Computed values

Formula & Space group & Functional & Result & experimental value \\
\hline
cubic LiI & - & PBEsol & highest zone-centre vibration of the computed cell 317.6 cm⁻¹ & - \\
bcc W & - & PBEsol & highest zone-centre vibration of the computed cell 181.0 cm⁻¹; Poisson's ratio (Hill average) 0.293; longitudinal speed of sound in a polycrystal 5.246 km/s; transverse speed of sound in a polycrystal 2.840 km/s; elastic Debye temperature 376.6 K & Poisson's ratio 0.28 (wire), longitudinal speed of sound 5320 m/s, or 5.32 km/s (293 K), transverse speed of sound 2.89 km/s (polycrystal, 295 K), Debye temperature 400 K (calorimetric, low-temperature limit) \\
delta′-LiAl$_{3}$ & No. 221 & PBE & highest zone-centre vibration of the computed cell 366.8 cm⁻¹; Poisson's ratio (Hill average) 0.255; longitudinal speed of sound in a polycrystal 7.167 km/s; transverse speed of sound in a polycrystal 4.112 km/s; elastic Debye temperature 536.1 K & - \\
Al$_{3}$BAs$_{4}$ & No. 215 & PBEsol & highest zone-centre vibration of the computed cell 528.9 cm⁻¹; energy of mixing from AlAs and BAs in the F-43m structure 132.8 meV/atom & - \\